Calculated properties

Q: What does DFT-r2SCAN give for the (010) surface of TaNbN2 [Pmm2] (10.3 Å film)?
A: The surface energy is 3.31 J/m2.

Q: What does B3LYP give for CdBe4S3Se2 [R3m]?
A: The computed widest gap near the Fermi level is 3.595 eV and the computed gap between filled and empty levels is 3.595 eV.

Task: estimate the PBE+D3(BJ) result for a neutral As vacancy (site 3 of 3) in Ga5As3Sb2 [Cm] (30-atom cell, from the pure elements) (remark: doubtful: it includes the strain energy of another functional's geometry).
Answer: formation energy 2.36 eV

Q: What does SevenNet-l3i5 (machine-learned potential) give for a neutral native carbon interstitial in H-phase Ti2CS (32-atom supercell, elemental reference states)?
A: The formation energy is 2.74 eV.

Q: What does RPBE give for CoCu3 [Pm-3m]?
A: The largest spin moment on one atom is 1.518 μB and the energy of mixing from Co and Cu in the Fm-3m structure is 174.3 meV/atom.

Q: What does DFT (LDA) give for a (010)-oriented surface of WTiSi2 [P-6m2] (4.5 Å thick film)?
A: The density of states within about 0.2 eV of the Fermi level is 0.975 states/eV per atom.

Q: What does DFT-r2SCAN give for Hf2SnGeO8 [I-4m2]?
A: The volume is 12.3 Å³/atom.

Task: estimate the DFT-PBE result for a neutral mercury monovacancy in CdHgZn2S4 [P3m1] (supercell size: 32 atoms).
Answer: computed widest gap near the Fermi level 1.276 eV and computed gap between filled and empty levels 0.000 eV

Q: What does DFT (LDA) give for Pt2Mo-type VNi2 [Immm]?
A: The density of states within about 0.2 eV of the Fermi level is 0.813 states/eV per atom and the mean Fermi velocity is 3.672 10⁵ m/s.

Q: What does MACE-MPA-0 (machine-learned potential) give for a neutral Mn-on-Ga antisite in MnGa4 [Im-3m] (30-atom cell, Ga-rich)?
A: The formation energy is 2.18 eV.

Q: What does SevenNet-0 (machine-learned potential) give for orthorhombic BaI2 [Pnma]?
A: The volume is 44.4 Å³/atom.
Experiment gives it a volume of 42.18 Å³/atom (diffraction).

Q: What does r2SCAN+rVV10 give for a (001)-oriented surface of rock-salt ZrN (20.5 Å thick film)?
A: The computed band gap is 0.00 eV.
Measurements on bulk ZrN (Fm-3m) find a band gap of 0 eV (a metal, no gap).

Q: What does optB86b-vdW give for a (10-10)-oriented film of CV2 (around 10 Å in thickness)?
A: The work function is 3.54 eV.

Task: estimate the DFT-PBEsol result for FePd [R-3m].
Answer: density of states within about 0.2 eV of the Fermi level 0.853 states/eV per atom, mean Fermi velocity 3.925 10⁵ m/s, spin polarisation near the Fermi level -66.73 % and largest spin moment on one atom 2.937 μB
In experiments on FePd (P4/mmm), the ordered moment is 3.01 μB (powder, for Fe, neutron diffraction at room temperature).

Task: estimate the DFT-PBE result for Bi substituting for Ge in GeSiN2O [Cm] (25% Bi).
Answer: net spin moment of the cell 0.999 μB and largest spin moment on one atom 0.250 μB

Task: estimate the DFT-PBE result for A15 V3Ga [Pm-3n].
Answer: volume 13.8 Å³/atom

Task: estimate the PBE+D3 result for a (010)-oriented surface of SnSiO4 [Cmmm] (6.4 Å thick film).
Answer: surface energy 1.20 J/m2

Task: estimate the PET-OMat-S (machine-learned potential) result for L12 Fe3Pt [Pm-3m].
Answer: volume 13.1 Å³/atom
Experiment gives Fe3Pt (Pm-3m) a volume of 12.97 Å³/atom (diffraction).

Task: estimate the DFT (LDA) result for a (11-20)-oriented surface of BaSrCuO2Br [R3m] (4.1 Å thick film).
Answer: ionization potential 3.32 eV

Task: estimate the DFT-r2SCAN result for substitutional hafnium on the titanium site (site 1 of 2) in Ti3W3C5 [Cm] (1-in-9 replacement).
Answer: density of states within about 0.4 eV of the Fermi level 0.342 states/eV per atom

Q: What does DFT-r2SCAN give for a neutral H interstitial in IrCuAl4 [R-3m] (24-atom cell, from the pure elements)?
A: The formation energy is 0.41 eV.

Task: estimate the DFT-PBEsol result for HfZrTi2O8 [I-4].
Answer: volume 10.5 Å³/atom

Task: estimate the DFT-PBEsol result for Cd2MgHgS2Se2 [Pm].
Answer: computed band gap 0.66 eV

Q: What does DFT-r2SCAN give for TaNb3O8 [Pmmm]?
A: The lattice constant a is 2.898 Å, the lattice constant b is 6.981 Å, the lattice constant c is 6.992 Å, the density is 6.899 g/cm³, the mean distance to the nearest neighbour is 2.008 Å and the mean distance from Nb to its 6 nearest neighbours is 2.059 Å.

Q: What does DFT-PBE give for Hf2CSn MAX phase?
A: The lattice constant a is 3.341 Å and the lattice constant c is 14.49 Å.
Measurements on Hf2CSn (P63/mmc) find a = 3.32, c = 14.388 Å.

Task: estimate the PBE+D3(BJ) result for a 2D sheet of NbSeTe [P-3m1] (2-layer).
Answer: density of states within about 0.2 eV of the Fermi level 0.991 states/eV per atom

Task: estimate the DFT-r2SCAN result for a (100)-oriented surface of Pt2Ge3 [Pnma] (8.2 Å thick film).
Answer: work function 4.96 eV

Q: What does DFT-PBE give for S substituting for O in Mg6SnPbO2 [I4/mmm] (1 in 6)?
A: The lattice constant a is 6.347 Å, the lattice constant c is 8.948 Å, the mean distance from the doped site to its 6 nearest neighbours is 2.463 Å and the change in volume per atom is 5.493 %.

Q: What does DFT-r2SCAN give for a sheet of 4Hb-TaSe2 [P63/mmc] (5 layers)?
A: The computed band gap is 0.00 eV.
Experiment gives bulk TaSe2 (2H, P63/mmc) a band gap of 0 eV (a metal, no gap).

Task: estimate the DFT-PBE result for a neutral yttrium monovacancy in orthorhombic YNiO3 (40-atom supercell, elemental reference states).
Answer: formation energy 10.50 eV

Task: estimate the DFT-PBE result for the (11-20) surface of Ca2P [R-3m] (14.6 Å film).
Answer: density of states within about 0.2 eV of the Fermi level 0.496 states/eV per atom

Q: What does PBE+D3(BJ) give for substitutional tin on the molybdenum site (site 1 of 2) in MoSSe [P-1] (1-in-8 replacement)?
A: The lattice constant a is 3.284 Å, the lattice constant b is 5.682 Å, the lattice constant c is 12.74 Å, the mean distance from the doped site to its 6 nearest neighbours is 2.600 Å and the change in volume per atom is 3.585 %.